| Compound | Symmetry | System | Method | Remark | Result | experimental value |
|---|---|---|---|---|---|---|
| SnGeO4 | Cmmm | - | MACE-MPA-0 (machine-learned potential) | without LO-TO splitting | ω_max(Γ) 733 cm⁻¹ | - |
| Ba8As4OH2 | I4/mmm | - | DFT-PBEsol | - | bulk modulus K 40 GPa | - |
| α-LiGaO2 | R-3m | - | DFT-PBEsol | - | a-axis lattice constant 2.916 Å; length of lattice vector c 14.43 Å; ρ 5.094 g cm⁻³; average nearest-neighbor distance 2.038 Å; smallest first-neighbour distance of oxygen 2.004 Å; longest O bond length in the first coordination shell 2.138 Å | a = 2.911, c = 14.47 Å (α, trigonal); LiGaO2 (orthorhombic, class 2mm, Pna21): density = 4.19 g/cm³ |
| HfZrNbN3 | P3m1 | - | PET-OMAD-S (machine-learned potential) | - | formation energy -1.70 eV/atom | - |
| Al2O3 | Pbcn | - | HSE06@PBE | - | computed lowest direct band-gap energy E_dir 7.417 eV | Al2O3 (α, R-3c): band gap = 8.7 eV (single crystal) |
| anatase TiO2 | - | -0.8% isotropic strain within the (100) plane | DFT-PBE | - | V/N 11.6 Å³/atom | unstrained TiO2 (I41/amd): volume = 11.36 Å³/atom (diffraction) |
| Si2GeSn | P3m1 | +1% uniaxial deformation along [0001] | MACE-MPA-0 (machine-learned potential) | - | V/N 24.8 Å³/atom | - |
| PdAu | R-3m | +1.2% isotropic strain within the (10-10) plane | DFT-PBEsol | - | ε⊥ (normal to the (10-10) plane) -1.460 % | - |